Ni3Ge (space group P63/mmc), -2.4% uniaxial strain along [1-100]
functional: PET-OMat-S (machine-learned potential)
lowest zone-center optical phonon frequency (negative if imaginary): 51.44 cm^-1

Ga3La2Ba (space group P4/mmm), using the CaLa2Ga3 cell parameters
functional: hybrid DFT (HSE06)
remark: without LO-TO splitting
top zone-centre optical mode: 145 cm^-1

ZnSr2O3 (space group Imm2), using the Sr2CdO3 cell parameters
functional: hybrid DFT (HSE06)
calculated band gap: 3.2 eV

KRb2BiF6 (space group R3)
functional: DFT (LDA)
average volume per atom: 20 Å^3/atom
lab value: KRb2BiF6 (Fm-3m): volume = 20.56 Å³/atom (diffraction)

SrAl2O4 (space group C2), +1.5% biaxial strain in the (010) plane
functional: HSE06+BSE
refractive index at 589 nm including excitonic effects: 1.757
lab value: unstrained SrAl2O4 (P21): refractive index = 1.663 (at 589 nm, greatest principal value)

Na2Ca2SbBi (space group P4mm)
functional: SevenNet-0 (machine-learned potential)
lowest zone-center optical phonon frequency (negative if imaginary): -28.99 cm^-1

PtFe2 (space group Fd-3m)
functional: hybrid DFT (HSE06)
remark: doubtful; without LO-TO splitting
top zone-centre optical mode: 449 cm^-1

ScCuIn (space group P63/mmc)
functional: vdW-DF-C09
near-Fermi-level density of states (DOS, window half-width ≈ 0.2 eV): 0.715 states/eV per atom

ordered PbGe0.5Si0.5 (space group I212121)
functional: hybrid DFT (HSE06)
calculated band gap: 0.0 eV

AgRbTe (space group P-6m2)
functional: PET-MAD-S 1.6 (machine-learned potential)
formation energy: -0.8 eV per atom

PdKO6Br (space group P312)
functional: mBEEF
average volume per atom: 15 Å^3/atom

Fe6La3SiGe2 (space group C2/m)
functional: DFT (PBEsol)
remark: doubtful: it relaxed to a cell whose proportions differ from the given one's by over 8%
near-Fermi-level density of states (DOS, window half-width ≈ 0.4 eV): 0.832 states/eV per atom
near-EF spin polarization: -6.95 %
VRH shear modulus G: 44.50 GPa
modulus of elasticity (Hill average): 117.3 GPa
ω_max(Γ) of the simulation cell: 413.6 cm^-1
largest local spin magnetic moment μ_spin: 1.391 Bohr magnetons

FeGa (space group Pm-3m)
functional: PET-OMat-S (machine-learned potential)
average volume per atom: 12 Å^3/atom
lab value: FeGa (R-3m): volume = 13.33 Å³/atom (diffraction)

η-Sn4Au (space group Ccce), under uniaxial strain of +1.6% in the [001] direction
functional: PET-OMat-S (machine-learned potential)
remark: without LO-TO splitting
top zone-centre optical mode: 128 cm^-1

NiC2N2SeS (space group Cm), under uniaxial strain of -1.5% in the [010] direction
functional: TASK
magnetic moment: 0.3 μB/atom

InBiO2S (space group P4mm)
functional: hybrid DFT (HSE06)
calculated band gap: 2.7 eV

CdNi2Ba (space group R-3m)
functional: hybrid DFT (HSE06)
average volume per atom: 23 Å^3/atom

BeCsP (space group P4/nmm)
functional: DFT (PBEsol)
θD from the mean sound velocity: 189.2 K

WMo2C3 (space group Cm)
functional: hybrid DFT (HSE06)
calculated band gap: 0.0 eV

ordered Cd0.25Zn0.75S0.5Te0.5 (space group R3m)
functional: DFT (PBEsol)
remark: without LO-TO splitting
top zone-centre optical mode: 322 cm^-1

SnCdCuAgSe4 (space group I-4)
functional: hybrid DFT (HSE06)
formation energy: -0.5 eV per atom

In3Ga2AlAs6 (space group P3m1)
functional: DFT (r2SCAN)
formation energy: -0.4 eV per atom

CoB (space group Pnma), +3% biaxial strain in the (010) plane
functional: hybrid DFT (HSE06)
lowest zone-center optical phonon frequency (negative if imaginary): 158.6 cm^-1

In3GaSe2S2 (space group R3m), -1.5% uniaxial strain along [11-20]
functional: rVV10
lowest zone-center optical phonon frequency (negative if imaginary): 19.48 cm^-1

AlGa2BSb4 (space group P3m1), (0001)-plane biaxial strain: -2%
functional: DFT (PBEsol)
average volume per atom: 25 Å^3/atom

CoTiSi (space group P4/nmm), external pressure of 5 GPa
functional: DFT (r2SCAN)
lowest zone-center optical phonon frequency (negative if imaginary): 177.4 cm^-1

AuZn (space group P4/nmm)
functional: DFT (r2SCAN)
crystal density: 13.46 g/cc
mean nearest-neighbour distance: 2.639 Å
lattice parameter along the a axis: 3.435 Å
c: 5.484 Å
average distance from the Zn site to its 10 nearest neighbors: 2.766 Å

Tl2Ba2O5 (space group Ima2), (001)-plane biaxial strain: +1.2%
functional: B1WC
calculated band gap: 0.0 eV

Au2LaSi2 (space group Fmmm)
functional: r2SCAN+SOC
calculated band gap: 0.0 eV

Nb2MoAu (space group Fm-3m)
functional: MACE-MPA-0 (machine-learned potential)
remark: without LO-TO splitting
top zone-centre optical mode: 145 cm^-1

Be3ZnO4 (space group I-42m)
functional: DFT (LDA)
average volume per atom: 8 Å^3/atom

LaCaNaF6 (space group P3), (0001)-plane biaxial strain: -1%
functional: vdW-DF3-opt1
average volume per atom: 13 Å^3/atom